formula	space group	theory	result	measured
C$_{6}$H$_{2}$O$_{2}$NBr$_{3}$	C2/c, no. 15	r2SCAN+D4	volume 15.8 Å³/atom	volume 16.36 Å³/atom (297 K, diffraction)
CeNiGe3	Cmmm	r²SCAN	volume 18.8 Å³/atom	-
CsNa	F-43m	GGA-PBE	ρ 1.11 g/cm^3; decomposition energy (negative if stable) 229 meV atom⁻¹; cohesive energy of the solid 0.67 eV atom⁻¹	-
inverse Heusler AlCoFe$_{2}$	-	r²SCAN	net magnetic moment μ 1.54 Bohr magnetons per atom	-
tin(II) iodide	Pnma, no. 62	HSE	calculated direct gap E$_{g}$^dir 2.65 eV	SnI2 (layered 2H-PbI2 type (1T) monolayer, P-3m1): band gap 2.9 eV (monolayer, film, scanning tunnelling spectroscopy)
Pb3WO5I2	Cmcm	r²SCAN	volume 21.3 Å³/atom	-
S$_{3}$SeTa$_{2}$	P$\bar{6}$m2, no. 187	r2SCAN+rVV10	ρ 7.36 g/cm^3; decomposition energy (negative if stable) 8 meV atom⁻¹; cohesive energy of the solid 5.90 eV atom⁻¹; Fermi-level density of states 0.57 per eV per atom	-
Mg2HgF6	P-31m	HSE	net magnetic moment μ 0.00 Bohr magnetons per atom	-